* PtS2 (space group No. 164), 2D slab, 3-layer slab: rev-vdW-DF2 calculated direct band gap 1.108 eV
* wurtzite BN, (11-20) surface, 7.7 Å thick film: SCAN calculated direct band gap 4.784 eV; vs measured: BN (hexagonal (h-BN), P63/mmc): smallest direct gap = 6.4 eV (film, 300 K, photocurrent spectroscopy)
* PbBrI (space group P3m1), sheet, 3 layers: rev-vdW-DF2 calculated direct band gap 2.264 eV
* As4S3Se3 (space group No. 8): PBEsol+D3(BJ) calculated direct band gap 0.900 eV
* 2H-WS2, 2D slab, 1-layer slab: LDA calculated direct band gap 2.005 eV; vs measured: WS2 (P63/mmc): smallest direct gap = 1.97 eV (roughly, as the A exciton's energy, at an unstated temperature, by spectroscopic ellipsometry, on exfoliated multilayer flakes)
* rhombohedral Al4C3: r²SCAN+D3(BJ) calculated direct band gap 2.381 eV
* SnGeO4 (space group P21/c): PBE calculated direct band gap 0.784 eV
* rhombohedral GeTe, (11-20) surface, 12.7 Å thick film: MS2 calculated direct band gap 0.753 eV
* GaAlAs2 (space group Cm), (010) surface, 10.1 Å film: HSE06@PBE calculated direct band gap 1.879 eV
* CuPt-ordered InAlP2 (space group No. 160): rVV10 calculated direct band gap 1.305 eV; vs measured: Al0.5In0.5P (alloy, F-43m): smallest direct gap = 2.61 eV (film, 6e+17 carriers per cm³, p-type cladding layer in laser structure, photoreflectance)
* CuPt-ordered Ga2PAs (space group R3m): HSE06@PBE calculated direct band gap 1.488 eV; vs measured: GaP0.5As0.5 (alloy, F-43m): smallest direct gap = 2.04 eV (polycrystal, 1e+17 carriers per cm³, 300 K, electroreflectance)
* 2H beta-GaSe, 2D slab, 2-layer slab: HSE06@PBE calculated direct band gap 2.289 eV; vs measured: bulk GaSe (P63/mmc): smallest direct gap = 1.97 eV (powder, diffuse reflectance)
* CdI2-type SnSe2: r²SCAN+rVV10 calculated direct band gap 1.178 eV; vs measured: smallest direct gap = 1.62 eV (optical measurement)
* GaAlNAs (space group P3m1), (11-20) surface, 7.1 Å film: PBE calculated direct band gap 0.567 eV
* Hf2TiS6 (space group No. 12), 2D slab, 1-layer slab: r²SCAN+D3(BJ) calculated direct band gap 0.905 eV
* corundum-type Ga2O3, (0001) surface, 4.5 Å thick film: PBEsol calculated direct band gap 2.462 eV; vs measured: bulk Ga2O3 (α (corundum), R-3c): smallest direct gap = 5.3 eV